Computed values

monoclinic Sc2TiSiO7 (space group Cm, no. 8)
functional: DFT-r2SCAN
calculated bandgap: 4.42 eV

hexagonal CdS
functional: DFT-PBE
calculated bandgap: 1.07 eV
experiment: band gap = 2.42 eV (hexagonal)

rhombohedral ordered Ga0.5Al0.5N (space group R3m, no. 160), with the lattice vectors of InAlN2
functional: DFT-PBEsol
calculated bandgap: 1.71 eV

tetragonal intermetallic MoNbCo6 (space group P4/mmm, no. 123)
functional: r²SCAN+rVV10
calculated bandgap: 0.00 eV

tetragonal cesium lead tin chloride Cs2PbSnCl6 (space group P4/mmm, no. 123), with the lattice vectors of Cs2PbSnBr6
functional: HSE06@PBE
calculated bandgap: 2.68 eV

W3NbS7Se (space group P3m1), -1% biaxial strain in the (0001) plane
functional: GFN1-xTB (tight binding)
calculated bandgap: 0.00 eV

monoclinic thallium lead selenide Tl2PbSe3 (space group C2/m, no. 12)
functional: DFT-HSE06
calculated bandgap: 0.00 eV

cubic magnesium zinc indium oxide MgZnIn4O8 (space group F-43m, no. 216)
functional: DFT (LDA)
calculated bandgap: 1.44 eV

monoclinic ordered Zr0.25Ti0.75Si (space group Pm, no. 6)
functional: vdW-DF-cx
calculated bandgap: 0.00 eV

monoclinic HfSiN2O (space group Cm, no. 8)
functional: PBE0
calculated bandgap: 5.20 eV

rhombohedral ordered Mg0.5Zn0.5O (space group R-3m, no. 166), under biaxial strain of -0.8% in the (0001) plane
functional: PBE0@PBE
calculated bandgap: 4.94 eV
experiment: Mg0.5Zn0.5O (alloy): band gap = 4.5 eV (film)

CdInS2Cl (space group P2/m)
functional: DFT-r2SCAN
calculated bandgap: 1.23 eV

monoclinic silver indium tungsten oxide AgInW2O8 (space group P2/c, no. 13), under biaxial strain of -1.6% in the (001) plane
functional: PBE0@PBE
calculated bandgap: 4.52 eV
experiment: AgInW2O8 (P2/c): band gap = 3.12 eV (nanostructure, UV-vis diffuse reflectance)

cubic zinc cadmium gallium oxide ZnCdGa4O8 (space group F-43m, no. 216), at p = 10 GPa
functional: mBJ
calculated bandgap: 4.32 eV

SrPbHf2O6 (space group Amm2), -1.6% uniaxial strain along [010]
functional: DFT-PBEsol
calculated bandgap: 3.40 eV

delta-TaN
functional: HSEsol
calculated bandgap: 0.00 eV
experiment: band gap = 0 eV (NaCl type, a metal, no gap)

wurtzite CuCl, under biaxial strain of +2% in the (0001) plane
functional: DFT-r2SCAN
calculated bandgap: 0.98 eV
experiment: unstrained CuCl (F-43m): band gap = 3.4 eV

monoclinic tin bromide SnBr4 (space group P21/c, no. 14), applied [010]–[001] shear of +1.5%
functional: r²SCAN+D3(BJ)
calculated bandgap: 2.98 eV

SnBrI, isolated sheet
functional: DFT-PBEsol
calculated bandgap: 2.11 eV

orthorhombic TiGeO4 (space group Cmmm, no. 65), under biaxial strain of +1.6% in the (001) plane
functional: GW (G₀W₀@PBE)
calculated bandgap: 2.78 eV

TaNbSeSTe2 (space group P3m1), at 8 GPa
functional: rev-vdW-DF2
calculated bandgap: 0.00 eV

Cd2AsBr (space group P3m1), on the lattice of Cd2AsI
functional: PBEsol+D3(BJ)
calculated bandgap: 0.00 eV

tetragonal lead zirconium tin oxide Pb2ZrSnO6 (space group P4/mmm, no. 123)
functional: LAK
calculated bandgap: 3.05 eV

zinc-blende Si0.5Ge0.5
functional: HSE06@PBE
calculated bandgap: 1.09 eV
experiment: Si0.5Ge0.5 (alloy, amorphous): optical gap = 1.45 eV (film, hydrogenated a-Si,Ge:H, about 50 at.% Ge, glow discharge, Tauc plot)